Simulation summary

| Crystal | Symmetry | Case | Method | Remark | Result | expt. |
|---|---|---|---|---|---|---|
| L12 Pd3Fe | - | - | HSEsol | - | net magnetic moment 1.17 μB per atom | saturation moment per atom 1.147 μB (experimental moment per unit cell) |
| MgNi3C | Pm-3m | - | MS2 | - | spin moment of Ni 0.27 μB | - |
| orthorhombic NbAgO3 | Pbcm, No. 57 | - | vdW-DF3-opt2 | - | volume 12.2 Å³ per atom | volume 12.15 Å³/atom (292 K, diffraction) |
| Pr2Te4O11 | C2/c, No. 15 | structure relaxed at the r²SCAN level | PBE0 | 4f levels left out | calculated least direct gap 5.58 eV | - |
| YbP | Fm-3m, No. 225 | - | BLYP | - | net magnetic moment 0.00 μB per atom | - |
| Cd4As2Br3 | Pa-3 | - | vdW-DF-cx | - | formation energy -0.46 eV per atom | - |
| InSb2S4Cl | C2/m, No. 12 | - | r²SCAN | - | cohesive energy 3.15 eV per atom | - |
| CaCl2-type CaBr2 | Pnnm, No. 58 | - | r²SCAN+rVV10 | - | calculated least direct gap 5.09 eV | - |
| AgZr2 | I4/mmm, No. 139 | - | vdW-DF3-opt2 | - | lattice constant a 3.232 Å; lattice constant c 12.013 Å | a = 3.246, c = 12.004 Å (X-ray powder diffraction) |
| Nb6K4O17 | Pna21, No. 33 | - | MS2 | - | volume 15.6 Å³ per atom | volume 15.55 Å³/atom (diffraction) |
| CaB3O3(OH)5·4H2O | P21/c, No. 14 | - | r²SCAN0 | - | lattice constant a 8.315 Å; lattice constant b 12.025 Å; lattice constant c 10.536 Å; cell angle β 114.04 degrees | - |
| InBr | Cmcm, No. 63 | - | PBEsol | - | volume 30.2 Å³ per atom | volume 32.67 Å³/atom (diffraction) |
| tiemannite (HgSe) | - | - | MS2 | without LO-TO splitting | highest zone-center phonon frequency 113 cm⁻¹ | highest zone-centre phonon 132 cm⁻¹ (far-infrared reflectivity) |
| Sc2Co | I4/mcm | - | LDA | - | lattice constant a 6.119 Å; lattice constant c 5.488 Å | a = 6.377, c = 5.618 Å (X-ray diffraction) |
| zincblende BP | - | - | B3LYP | - | volume 11.9 Å³ per atom | volume 11.68 Å³/atom (diffraction) |
| A15 V3Si | Pm-3n | - | PET-OMATPES (a learned potential that was trained on r²SCAN), at its own relaxed structure and not DFT's | - | formation energy -0.51 eV per atom | formation enthalpy -163.3 kJ/mol (powder, 298.15 K, fluorine bomb combustion calorimetry) |
| Ru3Ba4O10 | Cmce, No. 64 | - | r²SCAN | - | lattice constant a 5.781 Å; lattice constant b 13.274 Å; lattice constant c 13.101 Å | a = 5.767, b = 13.245, c = 13.064 Å (10 K, neutron powder diffraction, on the paper's own axes) |
| Ga2BaSi2O8 | C2/c, No. 15 | - | r²SCAN | - | electronic permittivity 2.70 | - |
| Rb2CO3 | P21/c, No. 14 | - | rVV10 | - | lattice constant a 5.903 Å; lattice constant b 10.213 Å; lattice constant c 7.125 Å; cell angle β 99.07 degrees | - |
| γ-CuI | - | - | HSE06+D3 | of the electrons alone, at long wavelengths | refractive index 2.27; birefringence 0.000 | refractive index 2.378 (at 532 nm) |
| Th3P4-type La3S4 | - | - | LDA | - | volume 22.3 Å³ per atom | volume 23.52 Å³/atom (diffraction) |
| SmPd2Al3 | P6/mmm | - | r²SCAN+D3 | - | volume 17.5 Å³ per atom | volume 17.76 Å³/atom (diffraction) |
| Au | Fm-3m, No. 225 | - | revPBE+D3 | - | isotropic shear modulus 29.0 GPa; isotropic Young's modulus 82.4 GPa; isotropic Poisson's ratio 0.420; elastic constant C11 193 GPa; elastic constant C12 161 GPa; elastic constant C13 161 GPa | shear modulus 28.5 GPa (polycrystal, hard drawn), Young's modulus 79 GPa (fcc, 293 K, annealed), Poisson's ratio 0.42, C11 186 GPa (fcc), C12 157 GPa (fcc, single crystal, 298 K) |
| rocksalt RbBr | Fm-3m, No. 225 | - | r²SCAN | - | lattice constant a 6.927 Å | a = 6.85 Å (rock-salt, 298 K) |
| CdYCsSe3 | Cmcm, No. 63 | - | revPBE+D3 | - | lattice constant a 4.208 Å; lattice constant b 15.935 Å; lattice constant c 11.005 Å | a = 4.239, b = 15.819, c = 11.064 Å (153 K, diffraction, on the paper's own axes) |
| Ba-I | - | - | HSE06 | - | isotropic shear modulus 5.45 GPa; isotropic Young's modulus 13.5 GPa; isotropic Poisson's ratio 0.235; elastic constant C11 11.3 GPa; elastic constant C12 7.1 GPa; elastic constant C13 7.1 GPa | shear modulus 4.9 GPa (bcc), Young's modulus 12.7 GPa (293 K, low reliability), Poisson's ratio 0.28 (bcc), C11 12.6 GPa (single crystal), C12 8 GPa (single crystal) |
| C15 Ir2Sc | Fd-3m, No. 227 | - | r²SCAN+rVV10 | - | volume 16.5 Å³ per atom | volume 16.53 Å³/atom (diffraction) |
| Mn2BiO5 | Pbam, No. 55 | - | LDA | - | electronic permittivity 14.1 | - |
| Mo2FeBi3O12 | C2/c, No. 15 | - | PBE+D3 | D3 may have made this false; of the electrons alone, at long wavelengths | refractive index 2.52; birefringence 0.177 | - |
| monazite LaPO4 | - | - | r²SCAN | - | lattice constant a 6.522 Å; lattice constant b 7.109 Å; lattice constant c 8.312 Å; cell angle β 126.45 degrees | a = 6.839, b = 7.075, c = 6.508 Å (monazite, P21/n setting, powder XRD, on the paper's own axes) |
| orthorhombic BaI2 | Pnma | - | SCAN | - | formation energy -2.04 eV per atom | formation enthalpy -144 kcal/mol (PbCl2 type, 298 K) |
| scheelite-type CaMoO4 | I41/a | - | r²SCAN+D4 | - | volume 12.8 Å³ per atom | volume 12.98 Å³/atom (diffraction) |